Simulation summary

Q: What does LDA give for the (11-20) surface of UCuGa (space group P63/mmc) (9.1 Å film)?
A: The net magnetization is 0.80 μB per atom.

Q: What does PBEsol give for DyOCl (space group P4/nmm)?
A: The net magnetization is 1.67 μB per atom.
As measured, it has a saturation moment per atom of 3.067 μB (tetragonal PbFCl-type, single crystal, in a saturating field, along a, 2 K, magnetometry).

Q: What does PBEsol give for a (001) surface slab of MnGaSn (~12 Å thick, outermost Sn replaced by Zn)?
A: The net magnetization is 0.70 μB per atom.

Task: estimate the HISS result for the (1 0 0) face of EuAu2Ge2 (space group I4/mmm) (film thickness 8.8 Å).
Answer: net magnetization 1.41 μB per atom

Task: estimate the PBEsol result for the (1 0 0) face of FeIr2Ni (space group I-4m2) (film thickness 3.6 Å).
Answer: net magnetization 0.97 μB per atom

Q: What does HISS give for the (1 0 1) face of BaYCo4P4 (space group P4/mmm) (film thickness 3.5 Å) (remark: doubtful)?
A: The net magnetization is 0.50 μB per atom.

Task: estimate the WC result for the (1 0 0) face of AgCuF3 (space group Pnma) (film thickness 5.5 Å) (remark: doubtful).
Answer: net magnetization 0.00 μB per atom

Q: What does PBEsol give for the (1 1 0) face of Sc2FePt (space group P4/mmm) (film thickness 9.0 Å)?
A: The net magnetization is 0.39 μB per atom.

Q: What does PBEsol give for the (11-20) face of RbCrVCl6 (space group P312) (film thickness 12.4 Å)?
A: The net magnetization is 0.67 μB per atom.

Task: estimate the PBEsol result for MnCo3 (space group P-6m2) (remark: doubtful).
Answer: net magnetization 0.66 μB per atom
In the lab, Co0.75Mn0.25 (alloy, Fm-3m) shows a saturation moment per atom of 0.5 μB (magnetisation).

Task: estimate the HISS result for a 2D slab of chromium thiochloride (CrSCl) (space group P3m1) (N = 2 layers).
Answer: net magnetization 1.00 μB per atom

Task: estimate the r2SCAN result for the (11-20) face of Ir2Co5 (space group R-3m) (film thickness 6.5 Å).
Answer: net magnetization 1.53 μB per atom

Task: estimate the PBEsol result for the (110) surface of Fe2HfF8 (space group I-42m) (7.0 Å film).
Answer: net magnetization 0.73 μB per atom

Task: estimate the r²SCAN+rVV10 result for the (1 0 0) face of Ba2MnO4 (space group I4/mmm) (film thickness 9.8 Å) (remark: not the ground state).
Answer: net magnetization 0.46 μB per atom

Q: What does r2SCAN give for MnBeSe2 (space group P-4m2)?
A: The net magnetization is 1.25 μB per atom.

Task: estimate the PBEsol+SOC result for the (1 1 0) face of MoMnFeAl (space group F-43m) (film thickness 4.1 Å).
Answer: net magnetization 0.79 μB per atom

Q: What does HISS give for the (1 1 0) face of MnFe2Ni (space group P4mm) (film thickness 6.9 Å)?
A: The net magnetization is 2.67 μB per atom.

Q: What does HSE06 give for CoPt4Ni4 (space group I4/mmm)?
A: The net magnetization is 0.81 μB per atom.

Q: What does PBEsol+U+SOC give for Cr2Ag2SbS6 (space group C2/m)?
A: The net magnetization is 0.45 μB per atom.

Task: estimate the PBEsol result for Pu2RuOsB8 (space group Amm2) (remark: not the ground state).
Answer: net magnetization 0.75 μB per atom

Q: What does HSE06 give for Mn4FeAl5 (space group P4/mmm) (remark: doubtful: the cells may be in different spin or electronic states, so their differences needn't come from the stated change)?
A: The net magnetization is 1.28 μB per atom.

Q: What does r2SCAN give for a (111) surface slab of Hf3Si (~7 Å thick, outermost Hf replaced by Ti)?
A: The net magnetization is 0.77 μB per atom.

Q: What does PBEsol give for Zn2VO4 (space group C2/m)?
A: The net magnetization is 0.14 μB per atom.

Q: What does r2SCAN give for the (0 0 1) face of CoNi (space group C2/m) (film thickness 3.8 Å)?
A: The net magnetization is 1.34 μB per atom.

Q: What does LDA give for Fe2PdNi (space group I4/mmm)?
A: The net magnetization is 1.57 μB per atom.

Q: What does MS1 give for the (1 1 0) face of FePt4Pd4 (space group I4/mmm) (film thickness 11.6 Å)?
A: The net magnetization is 0.60 μB per atom.

Task: estimate the r²SCAN+D3(BJ) result for a 2D slab of HfVS2Se2 (space group C2/m) (N = 2 layers).
Answer: net magnetization 0.18 μB per atom

Task: estimate the LDA result for the (1 0 0) face of RhPd3 (space group I4/mmm) (film thickness 3.9 Å).
Answer: net magnetization 0.00 μB per atom

Q: What does HSE06 give for the (110) surface of Co3In2O8 (space group C2/m) (4.9 Å film)?
A: The net magnetization is 0.38 μB per atom.

Task: estimate the HSE06 result for a (0001) surface slab of titanium digermanide (TiGe2) (~11 Å thick, outermost Ti replaced by V).
Answer: net magnetization 0.24 μB per atom

Task: estimate the PBEsol result for the (0 1 0) face of CoNiCu4 (space group Cm) (film thickness 4.9 Å).
Answer: net magnetization 0.35 μB per atom

Q: What does BEEF-vdW give for Co2Ni2GeSi3 (space group Fmm2)?
A: The net magnetization is 0.08 μB per atom.